Ta₃VO₁₀ in Amm2, [001]–[100] shear strain: +4.5% | DFT (PBEsol) | average nearest-neighbour interatomic distance 1.820 Å | first-shell O bond distance (max.) 2.001 Å
InLiO in P4₂22, at 4 GPa | DFT (PBE) | a-axis length 6.256 Å | cell length c 4.929 Å | density 4.744 g/cc | average nearest-neighbour interatomic distance 1.932 Å | minimum distance from In to its nearest neighbors 2.253 Å | first-shell In bond distance (max.) 2.253 Å
tetragonal BaFe₂As₂ | DFT (PBEsol) | a-axis length 3.901 Å | cell length c 12.35 Å | density 7.047 g/cc | average nearest-neighbour interatomic distance 2.499 Å | minimum distance from Ba to its nearest neighbors 3.345 Å | first-shell Ba bond distance (max.) 4.284 Å [lab value: a = 3.963, c = 13.022 Å (powder XRD)]
Li₂AgBi in F4̄3m | DFT (r2SCAN) | density 7.012 g/cc | average nearest-neighbour interatomic distance 2.941 Å | a-axis length 6.792 Å | mean bond length between the Ag site and its 8 nearest neighbours 2.941 Å [lab value: a = 6.736 Å (diffraction)]
VWO₄ in Cmmm, in the NbWO₄ lattice | DFT (PBEsol) (remark: doubtful) | largest local magnetic moment (spin contribution) 1.340 μ_B
TaNb₄VN₆ in P6̄, -1% strain applied along the [11̄00] axis | DFT (PBEsol) | density of electronic states g(E) within roughly 0.4 eV on either side of the Fermi level 0.222 states/eV per atom | energy difference ΔE with respect to the unstrained lattice 1.493 meV atom⁻¹ | σ_uniaxial (tensile > 0) -4.176 GPa
ScNiP in F4̄3m | DFT (PBEsol) | Hill-averaged Poisson ratio 0.270 | longitudinal wave speed cL in a polycrystal 6.977 km s⁻¹ | transverse elastic wave velocity in the polycrystal 3.916 km s⁻¹ | ΘD (elastic) 529.2 K
GeBi₃GaTe₇ in P3m1 | DFT (r2SCAN) (remark: doubtful: it includes the strain energy of another functional's geometry) | formation enthalpy -0.2 eV/atom
ordered Si₀.₅Sn₀.₅ in R3m, (0001) biaxial strain, ε = -2% | GFN1-xTB (tight binding) | energy difference ΔE with respect to the unstrained lattice 7.719 meV atom⁻¹ | average in-plane stress (tensile positive) -2.283 GPa
BaCaTi2O6 in P4mm, on the lattice of BaSrTi2O6 | DFT (PBEsol) | average nearest-neighbour interatomic distance 2.061 Å | mean bond length between the Ca site and its 12 nearest neighbours 2.745 Å
CrNbN₂ in R3̄m, at 15 GPa | DFT (PBEsol) | total magnetic moment per atom 0.4 μB per atom
InBeAs in P6₃/mmc, in the LiBeAs lattice | DFT (PBEsol) | computed energy gap 0.0 eV
SrAgNiAs2 in I-4m2, -1% biaxial strain in the (001) plane | MACE-MPA-0 (machine-learned potential) | mean atomic volume 20 Å3/atom
ilmenite NaSbO₃, (0001) biaxial strain, ε = +0.5% | DFT (PBEsol) | energy difference ΔE with respect to the unstrained lattice 0.484 meV atom⁻¹ | average in-plane stress (tensile positive) 1.404 GPa
rhombohedral perovskite BiAlO₃, (0001) biaxial strain, ε = +1% | MACE-MPA-0 (machine-learned potential) | energy difference ΔE with respect to the unstrained lattice 2.587 meV atom⁻¹ | average in-plane stress (tensile positive) 3.498 GPa
lonsdaleite (C) in P63/mmc | PET-OMat-S (machine-learned potential) | elastic stiffness c44 465.8 GPa | Hill-averaged Poisson ratio 0.067 | empirically estimated Vickers hardness 78.28 GPa | longitudinal wave speed cL in a polycrystal 17.93 km s⁻¹ | transverse elastic wave velocity in the polycrystal 12.21 km s⁻¹ | ΘD (elastic) 2214 K [lab value: C (diamond, Fd-3m): Poisson's ratio 0.07 (indenter), longitudinal speed of sound 18.2 km/s (298 K), transverse speed of sound 12300 m/s, Debye temperature 1860 K; C60 (fcc three-dimensional polymer): Vickers hardness 70 GPa (high-pressure high-temperature polymerized, lattice constant 12.9 A)]
NiOCl, two-dimensional crystal | DFT (PBEsol) (remark: doubtful) | largest local magnetic moment (spin contribution) 0.233 μ_B
fcc Cu | GFN1-xTB (tight binding) | polycrystalline shear modulus in the Voigt-Reuss-Hill approximation 17.89 GPa | VRH-averaged elastic modulus E 49.58 GPa | elastic stiffness c11 86.84 GPa | elastic stiffness c12 64.77 GPa | elastic stiffness c44 24.74 GPa | Hill-averaged Poisson ratio 0.385 [lab value: shear modulus 48.3 GPa (fcc), Young's modulus 129.8 GPa (fcc), C11 169 GPa (fcc), C12 121 GPa (fcc, single crystal), C44 75.7 GPa (fcc), Poisson's ratio 0.343 (rolled)]
CdHg3S2Te2 in Cmm2 | DFT (PBEsol) | mean atomic volume 30 Å3/atom
SrOs4Sb12 in Im-3 | r²SCAN+D3(BJ) | computed energy gap 0.0 eV [lab value: band gap 0 eV (filled skutterudite, a metal, no gap)]
L12 NbCo₃ in Pm3̄m | AM05 | mean atomic volume 12 Å3/atom
NaLiTa₂O₆ in R3, (101̄0) biaxial strain, ε = -3% | AM05 (remark: doubtful) | electron effective mass 0.70 mₑ
Sr2ZrTiO6 in P4/mmm | hybrid DFT (HSE06) | computed energy gap 3.3 eV
Si2N2O in Cmc21, +1% uniaxial strain along [010] | DFT (PBE) | energy difference ΔE with respect to the unstrained lattice 0.769 meV atom⁻¹ | σ_uniaxial (tensile > 0) 2.209 GPa